Simulation summary

Crystal & Space group & Functional & Mean atomic volume [Å³/atom] & experimental value \\
\hline
Na5IrO6 & C2/m & r²SCAN & 11.8 & - \\
SbO$_2$F & Cc & r²SCAN & 12.5 & - \\
SrLa$_4$Bi$_5$ & Immm & r2SCAN+rVV10 & 36.8 & - \\
Ca$_2$Pd$_4$Ga$_5$ & Fmmm & r²SCAN & 18.5 & - \\
BaGe$_2$ (barium digermanide) & P4$_3$32 & r²SCAN & 27.9 & BaGe2 (I41/amd): volume = 27.93 Å³/atom (diffraction) \\
Na3CeNp2S6 & C2/m & r²SCAN & 24.4 & - \\
MgZrFe$_4$ & F$\bar{4}$3m & r²SCAN & 14.4 & - \\
Fr$_2$LiLuI$_6$ & Fm$\bar{3}$m & r2SCAN+rVV10 & 41.3 & - \\
Lu$_5$Y$_{11}$O$_{24}$ & P1 & r²SCAN & 14.6 & - \\
CrFeNi2 & P4/mmm & r²SCAN & 11.4 & - \\
Ba$_3$Mg$_4$Au$_4$ & I$\bar{4}$3m & r²SCAN & 28.3 & - \\
TiRh$_2$Zn & P4/mmm & r²SCAN & 13.8 & - \\
NaV$_4$O$_{10}$ & P$\bar{1}$ & r2SCAN+U & 13.0 & - \\
MgGa$_2$S$_4$ (magnesium thiogallate) & I$\bar{4}$2m & r²SCAN & 22.0 & MgGa2S4 (C2/c): volume = 20.81 Å³/atom (diffraction) \\
La$_4$B$_2$CI$_5$ & C2/m & r2SCAN+rVV10 & 32.1 & - \\
In$_4$Sn$_4$Bi & I4/mmm & r²SCAN & 27.6 & - \\
C$_8$H$_{10}$Br$_2$CdN$_6$O$_2$ & P$\bar{1}$ & r2SCAN+rVV10 & 11.2 & - \\
Li$_2$UV$_2$Se$_6$ & C2/m & r²SCAN & 21.8 & - \\
YCoB$_5$O$_{10}$ & P2$_1$/c & r2SCAN+U & 8.9 & volume = 8.93 Å³/atom (diffraction) \\
ordered NiGe$_{0.25}$Si$_{0.75}$ & Pm & r²SCAN & 12.2 & - \\
Cs2EuP4O12 & I-4 & r²SCAN & 16.9 & - \\
VCr$_2$C & Cmcm & r²SCAN & 9.9 & - \\
CuPd$_2$PtO$_6$ & Cmmm & r²SCAN & 11.0 & - \\
RbK2InBr4 & P2/m & r2SCAN+rVV10 & 36.3 & - \\